Calculated properties

orthorhombic InKBr₄ (Pnna, #52) was studied in r2SCAN+rVV10, where its electron effective mass equals 0.46 m0.
Within HSE06 hybrid DFT, cubic Pd₄Cu₃LaO₁₂ (Im3̄, #204) is found to have a maximum absolute site-projected moment within Cu spheres of 0.71 μ_B and a maximum absolute site-projected moment within Pd spheres of 0.12 μ_B.
Within r2SCAN meta-GGA, Zr4Al3 (P6/mmm) is found to have a first-neighbor distance r(Zr–Zr) of 2.58 Å, a first-neighbor distance r(Al–Al) of 2.72 Å and a Zr–Al nearest-neighbor distance of 3.06 Å.
The 119Sn Mössbauer resonance in rhombohedral Sn₃MnCu₂S₈ (R3̄m, #166) was studied in r2SCAN meta-GGA, where its Sn isomer shift δ (vs. CaSnO₃ or SnO₂) equals 1.32 mm/s, its Mössbauer quadrupole splitting of tin equals -0.40 mm/s, its principal component of the electric field gradient at the tin site equals 4.85 ×10²¹ V/m² and its electric field gradient asymmetry η at the tin nucleus equals 0.04.
monoclinic C₃H₆N₂O₂S (P2₁/c, #14) was studied in HSE06 hybrid DFT, where its theoretical Eg equals 5.20 eV.
Within r2SCAN meta-GGA, tetragonal Pt₂Rh₅Cr (I4/mmm, #139) is found to have a local magnetic moment on Cr of 2.52 μ_B and a local magnetic moment on Pt of -0.21 μ_B.
C12H10O2PbS2 (P21/c) was studied in r2SCAN+rVV10, where its Pb 6s orbital occupancy per atom equals 2.0, its band center ε_6s − E_VBM of occupied Pb states equals -7.31 eV, its Pb 6p orbital occupancy per atom equals 1.3, its band center ε_6p − E_VBM of occupied Pb states equals -2.94 eV, its H 1s orbital occupancy per atom equals 0.6 and its band center ε_1s − E_VBM of occupied H states equals -6.96 eV.
hexagonal Sn₃FeHf₅ (P6₃/mcm, #193) was studied in r2SCAN meta-GGA, where its average Bader charge of Hf equals 1.13 e, its average Bader charge of Fe equals -1.17 e and its average Bader charge of Sn equals -1.49 e.
HfNiIrPt (Pmmm) was studied in r2SCAN meta-GGA, where its volume per atom equals 14.8 A^3/atom.
K4CdP2 (R-3m) was studied in r2SCAN+rVV10, where its heat of formation equals -0.46 eV per atom.
Within r2SCAN+rVV10, C4H8N10O4 (P21/c) is found to have an average Bader charge of C of 1.74 e, an average Bader charge of H of 0.55 e, an average Bader charge of O of -1.27 e and an average Bader charge of N of -0.63 e.
monoclinic CdSe₂O₅ (C2/c, #15) was studied in r2SCAN+SOC, where its SOC-corrected r2SCAN band gap equals 3.57 eV.
Within r2SCAN+U, trigonal NiCu₂Rb₃F₉ (P3̄m1, #164) is found to have a theoretical Eg of 0.00 eV.
Within r2SCAN+rVV10, monoclinic RaSb₂F₁₂ (C2, #5) is found to have an electron effective mass along b of 0.87 m0 and a me* perpendicular to that axis of 0.82 m0.
rhombohedral CuLi₆F₁₂ (R3̄, #148) was studied in HSE06 hybrid DFT, where its theoretical Eg equals 0.06 eV.
Within r2SCAN+U, Na4ZnCr3O8 (R-3m) is found to have a D(EF) of 0.34 per eV per atom.
Within r2SCAN meta-GGA, tetragonal PtIrHfMg (I4̄m2, #119) is found to have a real relative permittivity (n² − k²) at 633 nm of -5.8 and an imaginary part of the dielectric function at 633 nm of 18.
Within r2SCAN+SOC, orthorhombic Ac₂InS₅H (Cmc2₁, #36) is found to have a SOC-corrected r2SCAN band gap of 1.86 eV.
Within r2SCAN meta-GGA, hexagonal LiB (P6₃/mmc, #194) is found to have a resistivity–mean free path product along the worst axis of 61.1 ×10⁻¹⁶ Ω m².
Within r2SCAN meta-GGA, orthorhombic Zr₂AmLaO₇ (Imma, #74) is found to have an a-axis hole mass mh,a of 2.0 m0.
monoclinic KGeH (P2₁/m, #11) was studied in r2SCAN+rVV10, where its mdh* equals 2.4 m0, its valence-band effective DOS at 300 K equals 9.3e+19 per cm³ and its energy separation ΔE to the next valence band equals 0.62 eV.
rhombohedral Co₅U (R3̄m, #166) was studied in r2SCAN meta-GGA, where its D(EF) equals 0.85 per eV per atom.
Within r2SCAN+U, triclinic FeAl₂P₃O₁₂ (P1, #1) is found to have a 11 component of the elastic stiffness tensor in Voigt notation of 37.0 GPa, a 12 component of the elastic stiffness tensor in Voigt notation of -2.6 GPa, a 13 component of the elastic stiffness tensor in Voigt notation of 3.3 GPa, a 22 component of the elastic stiffness tensor in Voigt notation of 32.0 GPa, a 23 component of the elastic stiffness tensor in Voigt notation of -2.6 GPa and a 33 component of the elastic stiffness tensor in Voigt notation of 36.7 GPa.
monoclinic InGdBr₆ (C2, #5) was studied in HSE06 hybrid DFT, where its theoretical Eg equals 3.70 eV.
AlIrO4 (I41md) was studied in r2SCAN meta-GGA, where its magnetic moment equals 0.00 μB/atom.
Experiment gives PdGe (Pnma) a volume of 15.75 Å³/atom (diffraction). Within r2SCAN meta-GGA, MnP-type PdGe is found to have a volume per atom of 16.1 A^3/atom.
Within r2SCAN meta-GGA, the 119Sn Mössbauer resonance in monoclinic Sn₂La₄N (P2₁/m, #11) is found to have a mean IS (vs. CaSnO₃ or SnO₂) of 1.89 mm/s.
Within r2SCAN+rVV10 shifted to the HSE06 gap, tetragonal AlAsS₄ (I4̄, #82) is found to have a static refractive index n(0) of 2.33, an ion-clamped dielectric constant of 5.43, an optical constant n at 589 nm of 2.45, a Δn(λ → ∞) of 0.056, a birefringence Δn at 589 nm of 0.055 and a reciprocal dispersive power of 14.
Within r2SCAN+U, orthorhombic NiLuO₃ (Imma, #74) is found to have a volume dependence of the magnetic moment, ∂ln m/∂ln V of 1.31 and an inverse volume compressibility of 176 GPa.
tetragonal Zn₂WTi₅ (I4/mmm, #139) was studied in r2SCAN meta-GGA, where its first-neighbor distance r(Ti–Ti) equals 2.75 Å, its Ti–W nearest-neighbor distance equals 2.75 Å and its Ti–Zn nearest-neighbor distance equals 2.76 Å.
cubic TcTl₂Br₆ (Fm3̄m, #225) was studied in r2SCAN+rVV10, where its largest spin magnetic moment in an atom-centered sphere equals 2.16 μ_B.
TaNb6W (P4/mmm) was studied in r2SCAN meta-GGA, where its plasma energy equals 7.97 eV, its root-mean-square Fermi velocity equals 6.00 ×10⁵ m/s, its figure of merit ρ0λ equals 4.95 ×10⁻¹⁶ Ω m², its minimum unscreened plasma frequency equals 7.85 eV, its maximum plasma energy ħω_p equals 8.22 eV and its ρλ product along the best axis equals 4.79 ×10⁻¹⁶ Ω m².